Calculations on KRu4O8 (I4/m) with r²SCAN yield a ΔEf of -1.27 eV/atom.
With r²SCAN+U+rVV10, we obtain for AgFeOBr2 (#29) a computed smallest direct band-gap energy Eg,dir of 1.02 eV.
When As2S3 (orpiment, P21/c) is measured, the formation enthalpy is -96.2 kJ/mol (298.15 K). With r²SCAN+D4, we obtain for arsenic trisulfide (As2S3) (#5) a ΔEf of -0.16 eV/atom.
Calculations on AlSiTe3 (#148) with r²SCAN+rVV10 yield a calculated density of 5.02 g/cm^3, a formation energy with respect to competing phases of -29 meV per atom and a cohesive energy (E_coh) of 3.54 eV/atom.
With HSE06, we obtain for La3SbO4Cl4 (Pmm2) an average volume per atom of 19.4 Å³/atom.
Calculations on CrO(OH) (R3m) with r²SCAN+rVV10 yield a magnetic moment of 0.00 Bohr magnetons per atom.
With r²SCAN+U+rVV10, we obtain for VOF (Pmn21) a maximum atomic magnetic moment μ_max of 1.52 μ_B, a Js of 0.71 T and a ferromagnetic stabilization energy relative to the lowest competing magnetic order of 4 meV per magnetic atom.
With r²SCAN+rVV10, we obtain for CsCaAu3Bi2 (#164) a calculated density of 7.61 g/cm^3 and a cohesive energy (E_coh) of 3.09 eV/atom.
With r²SCAN, we obtain for LaCd4Bi4 (#12) a calculated density of 7.77 g/cm^3, a formation energy with respect to competing phases of 57 meV per atom, a cohesive energy (E_coh) of 2.17 eV/atom and a density of states at the Fermi level of 0.30 per eV per atom.
With PBEsol, Reuss's bound at 300 K, we obtain for K2MgF4 (#139) a PBEsol-calculated K_Reuss at 300 K of 42.5 GPa.
With r²SCAN+U, we obtain for TiVO4 (#109) (remark: the magnetic order is undecided) a magnetic moment of 0.17 Bohr magnetons per atom.
Calculations on rubidium hexafluoroantimonate (RbSbF6) (#186) with GGA-PBE yield a magnetic moment of 0.00 Bohr magnetons per atom.
With HSE06, we obtain for Tl2Hf3O7 (P21/m) a ΔEf of -2.79 eV/atom.
Experiment gives Ca(OH)2 (P-3m1) a volume of 10.96 Å³/atom (diffraction). With r²SCAN+rVV10, we obtain for calcium hydroxide (Ca(OH)2) (#31) an average volume per atom of 10.2 Å³/atom.
With HSE06, we obtain for Au2CrF7 (C2/m) an Eg^HSE06 of 2.35 eV.
With r²SCAN, we obtain for LiMgCo4 (#216) a computed electronic band gap of 0.00 eV.
With r²SCAN, we obtain for RbCuS2 (#63) an average volume per atom of 32.0 Å³/atom.
With r²SCAN with independent particles and HSE06's gap, at long wavelengths, we obtain for Cs2RbK(O2)2 (#5) (gap: HSE06, wavelength: 589, thickness: 500) a static refractive index in the independent-particle approximation of 1.67 and a static birefringence Δn (IPA) of 0.097.
With r²SCAN, we obtain for HoMgPd (P-62m) an average volume per atom of 21.2 Å³/atom.
With r²SCAN, we obtain for TlSnTe2 (I-42m) a calculated density of 6.87 g/cm^3, a formation energy with respect to competing phases of 33 meV per atom and a cohesive energy (E_coh) of 2.75 eV/atom.
Calculations on ReNF4 (I4) with r²SCAN+rVV10 yield a calculated density of 5.72 g/cm^3 and a cohesive energy (E_coh) of 4.58 eV/atom.
Calculations on RbCaAs (P4/nmm) with HSE06 yield a computed smallest direct band-gap energy Eg,dir of 2.22 eV.
With GGA-PBE, we obtain for KIrS2 (#166) a calculated density of 6.03 g/cm^3, a formation energy with respect to competing phases of -78 meV per atom and a cohesive energy (E_coh) of 4.30 eV/atom.
With PBE+U, we obtain for lead nickelate (PbNiO3) (#62) an average volume per atom of 12.0 Å³/atom.